Computed values

tetragonal NiAlS2 (No. 122), neutral sulfur vacancy defect (VS), 32-site supercell by DFT-r2SCAN -> spin polarization near E_F -99.00 %, total magnetization of the cell 8 μ_B, largest single-site spin moment (m_max) 1.119 μ_B
orthorhombic Mo4Cr3 (No. 65), substitutional lead on the molybdenum site (PbMo) (14-fold site), substituted fraction x = 1/16 by DFT-HSE06 -> N(E) within ~0.4 eV of E_F 0.603 states/eV per atom
KBr2 (C2/m), (010) surface, 9.8 Å film by DFT-r2SCAN -> IP 6.27 eV
orthorhombic Y4CuSn8 (No. 25), substitutional lanthanum on the yttrium site (LaY) (site 2 of 4), substituted fraction x = 1/8 by rev-vdW-DF2 (remark: doubtful: it includes the strain energy of another functional's geometry) -> substitution energy -0.04 eV
NbRhAl2, (110) film, about 8 Å thick (on the ordered crystal's own axes), with Cu for the outermost Al by BLYP -> N(E) within ~0.2 eV of E_F 0.863 states/eV per atom
orthorhombic BaTiO3, neutral barium vacancy defect (VBa), 30-atom cell, chemical potentials of the pure elements by DFT-r2SCAN -> formation enthalpy 9.96 eV
Sb3Te2Se2 (C2/m), S substituting for Te, 12.5% S by DFT-PBEsol -> N(E) within ~0.4 eV of E_F 0.371 states/eV per atom
Hf2TeSeH2I2 (Pm) by r2SCAN+D3(BJ)+SOC (remark: doubtful: it includes the strain energy of another functional's geometry) -> mixing energy relative to HfTeHI and HfSeHI in the R3m structure 2.846 meV per atom
RhPd5 (Cmmm), (100) surface, 7.7 Å film by DFT-r2SCAN -> average nearest-neighbor distance 2.689 Å, film thickness t from the outermost nuclear positions 5.841 Å, min. internuclear distance 2.644 Å
hexagonal Hf3Co2Zn3 (No. 189), (10-10) surface plane, film thickness 11.6 Å by DFT-HSE06 -> calculated band-gap energy 0.00 eV
HfTi2VO8, (001)-oriented film, slab thickness of about 10 Å, indexed in the ordered cell, O atoms nearest the surface replaced with Se by HISS -> calculated band-gap energy 0.00 eV
monoclinic Sb2AsS2 (No. 12), substitutional gold on the antimony site (AuSb) (3-fold site), substituted fraction x = 1/12 by HSE12s -> calculated HOMO-LUMO gap 0.276 eV
Zn4O3S (I-42m) by BLYP -> calculated band-gap energy 1.14 eV
tetragonal Ta2Ru3Al (No. 123) by DFT-PBEsol (remark: without LO-TO splitting) -> highest-frequency Γ mode without LO–TO splitting 348 cm^-1
Mg3HgSSe3 (Pm) by DFT-HSE06 -> calculated band-gap energy 2.28 eV
monoclinic Tl3SeF (No. 11), (100) surface plane, film thickness 15.2 Å by MS0 -> IP 3.81 eV
tetragonal Y2IrIn (No. 123), (110) surface plane, film thickness 12.1 Å by r2SCAN+SOC -> electron work function 3.53 eV
monoclinic GaBNP (No. 12), freestanding sheet, thickness 1 layer by HSE06+D3 -> IP 5.88 eV
La2Pt3NiAl4 (P-4m2), neutral Pt vacancy (5-fold site), 30-atom cell, from the pure elements by r2SCAN+rVV10 -> formation enthalpy 3.45 eV
hexagonal TiS (No. 194), substitutional selenium on the sulfur site (SeS), substituted fraction x = 1/18 by DFT-r2SCAN -> N(E) within ~0.4 eV of E_F 0.621 states/eV per atom
orthorhombic Li2SiS3 (No. 44) by DFT-HSE06 -> onset energy of strong light absorption (abs. coeff. 10/μm) 5.154 eV, reflectance (589 nm) 14.06 %, refractive index n (λ = 589 nm) 2.200, optical constant k at λ = 589 nm 0.000, refractive index n (λ = 193 nm) 3.093, optical constant k at λ = 193 nm 1.581
FeB-type TiSi (No. 62), substitutional silver on the silicon site (AgSi), substituted fraction x = 1/16 by DFT-HSE06 -> N(E) within ~0.4 eV of E_F 0.367 states/eV per atom
hexagonal MgCu2In (No. 194), substitutional nickel on the copper site (NiCu), substituted fraction x = 1/12 by DFT-r2SCAN -> substitution energy -0.06 eV
IrSi (P21/c), (100) surface, 4.2 Å film by DFT-r2SCAN -> electron work function 5.25 eV; vs experiment: IrSi (Pnma): work function = 5.08 eV (photoemission in UHV)